First-principles data

spinel Ni2CoS4 / DFT (PBEsol) / DOS within ~0.4 eV of E_F 0.507 states/eV per atom
monoclinic GaInO3 in No. 12 / SevenNet-l3i5 (machine-learned potential) / atomic volume 12.0 A^3/atom; vs experimental value: GaInO3 (P63/mmc): volume 11.42 Å³/atom (diffraction)
VMoN2 in P-3m1, +3% biaxial strain in the (0001) plane / CHGNet 0.3.0 (machine-learned potential) / atomic volume 9.6 A^3/atom
tetragonal Sn3Ge2 in No. 127 / PET-OMat-S (machine-learned potential) / lowest zone-center optical phonon frequency (negative if imaginary) 24.86 cm^-1
rhombohedral NbTaLi2O6 in No. 148, biaxially strained by -1.5% in the (11-20) plane / DFT (PBE) / atomic volume 10.6 A^3/atom
MoAg in Cmmm / PET-MAD-S 1.6 (machine-learned potential) / bulk modulus 155 GPa
SnC in P63mc, started as P63mc (form 2) / DFT (PBE) / computed direct band gap 0.678 eV
orthorhombic AgLi2Cl3 in No. 71, biaxially strained by +2.4% in the (100) plane / DFT (PBEsol) / maximum first-shell bond length around lithium 2.686 Å / out-of-plane strain normal to (100) -2.201 %
21R-carborundum in No. 160, +3% uniaxial deformation along [0001] / Tersoff (force field) / strain energy 15.09 meV atom⁻¹ / σ (uniaxial, tension positive) 15.70 GPa
orthorhombic PbBr2 (lead dibromide) in No. 62, +2% uniaxial deformation along [100] / rev-vdW-DF2 / atomic volume 36.8 A^3/atom
orthorhombic CdHgSSe in No. 25 / SevenNet-0 (machine-learned potential) / atomic volume 28.5 A^3/atom
orthorhombic Ta3HfO8 in No. 47, in the unit cell of HfV3O8 / optB88-vdW / DOS within ~0.4 eV of E_F 0.401 states/eV per atom
CoAg4 in P-1 / SevenNet-0 (machine-learned potential) / enthalpy of formation 0.28 eV per atom
W2TeO9 in Cmmm, +1.5% shear strain between [100] and [001] / HSE06@PBE / computed direct band gap 3.071 eV
GeSe (germanium monoselenide), atomically thin sheet, in-plane ε_xx = ε_yy = +1.5% / DFT (PBE) / E_vac − E_CBM 3.48 eV
hexagonal Ba2H3NO6 in No. 189, -1% uniaxial deformation along [0001] / PET-MAD-S 1.6 (machine-learned potential) / atomic volume 13.1 A^3/atom; vs experimental value: unstrained Ba2H3NO6 (P-62m): volume 13.09 Å³/atom (150 K, diffraction)